Formula; Space group; System; Method; Result; observed
FeScRuO₅; P2₁/c; -; r2SCAN+U; calculated Eg 0.19 eV; -
KCO3; P21212; -; DFT (r2SCAN); net spin moment 0.00 μB per atom; -
Ge3As2Se3; R-3m; -; r2SCAN+rVV10; "density 4.91 g/cm3; decomposition energy (negative if stable) 44 meV/atom; E_coh 3.47 eV atom⁻¹"; -
TaMn₂; P6₃/mmc; -; DFT (r2SCAN); formation energy from the elements -0.10 eV atom⁻¹; formation enthalpy -43.51 kJ/mol, or -0.1503 eV/atom (C14 Laves, MgZn2-type, high-temperature direct synthesis calorimetry)
Hg2Cd3Se5; Imm2; -; r2SCAN+rVV10; calculated Eg^dir 0.31 eV; -
D019 Fe₃Ga; -; -; DFT (r2SCAN); "self-consistent r2SCAN anisotropy field -0.8 T; magnetic hardness parameter κ (self-consistent r2SCAN) 0.00; upper bound on the magnetic energy product calculated self-consistently with r²SCAN 0 kJ/m³; magnetic polarization (J = μ_0M) from r2SCAN 1.78 T"; -
Nb₅As₄; I4/m; -; DFT (PBEsol); "modulus of rigidity (G) 72 GPa; Young's modulus of elasticity 180 GPa"; -
Pt₉Si; P4/nmm; -; DFT (r2SCAN); "density 19.32 g/cm3; decomposition energy (negative if stable) 10 meV/atom; E_coh 5.81 eV atom⁻¹; density of states at the Fermi level 1.38 per eV per atom"; -
YNiNbO5; Pbam; -; r2SCAN+U; "density 5.58 g/cm3; decomposition energy (negative if stable) 153 meV/atom"; -
SrAl3Ge2; R-3m; -; DFT (r2SCAN); atomic volume 22.0 Å3/atom; -
LiScMg₂Cr₄Si₄; Pm; -; DFT (r2SCAN); bulk modulus K 79 GPa; -
TiTcO₄; P2/c; -; r2SCAN+U; "density 5.47 g/cm3; decomposition energy (negative if stable) 31 meV/atom"; -
In₃WN₅; P6₃/mmc; -; DFT (r2SCAN); "density 7.17 g/cm3; decomposition energy (negative if stable) 285 meV/atom; E_coh 4.28 eV atom⁻¹"; -
BiPaPuO6; C2/m; -; hybrid DFT (HSE06); "calculated Eg^dir 3.01 eV; density 10.75 g/cm3; decomposition energy (negative if stable) 1 meV/atom"; -
Ag₂OF; P6̄m2; -; DFT (r2SCAN); "density 7.29 g/cm3; decomposition energy (negative if stable) 116 meV/atom; E_coh 2.91 eV atom⁻¹; density of states at the Fermi level 0.52 per eV per atom"; -
WMoMn2; Fm-3m; -; DFT (r2SCAN); bulk modulus K 179 GPa; -
NiTeO₄; P2₁/c; (0 0 1) surface plane; r2SCAN+U; specific surface energy 1.14 J m⁻²; -
2H-cuprous ferrite; -; -; r2SCAN+U; bulk modulus K 161 GPa; CuFeO2 (delafossite): bulk modulus 156 GPa (powder, 3rd-order Birch-Murnaghan fit to 10 GPa, high-pressure XRD)
InSb; P-3m1; -; r2SCAN+rVV10; bulk modulus K 27 GPa; InSb (phase not stated): bulk modulus 46.9 GPa (298 K, cubic, from single-crystal elastic constants)
Ti₃NbAs₅; Cm; -; r2SCAN+rVV10; atomic volume 17.7 Å3/atom; -
Li3N; P6/mmm; -; diffusion Monte Carlo on cohesion (with LDA's fixed nodes); cohesive energy E_coh from diffusion quantum Monte Carlo 2.87 eV atom⁻¹; -
FeCo; P6₃/mmc; double counting: fixed, kelvin: 600; r2SCAN+DMFT at 600 K with a fixed double counting, paramagnetic; "PM-state E_gap (DMFT) 0.0 eV; maximum persistent local moment μ_loc (one Cartesian component, paramagnetic DMFT) 1.60 μ_B; largest equal-time local moment along one axis in DMFT 2.31 μ_B"; FeCo (phase not stated): band gap 0 eV (metallic, no gap)
Cd2Zn3Se5; I-4m2; -; DFT (r2SCAN); net spin moment 0.00 μB per atom; -
MnFeIn₂O₆; Ibca; -; r2SCAN+U; bulk modulus K 172 GPa; -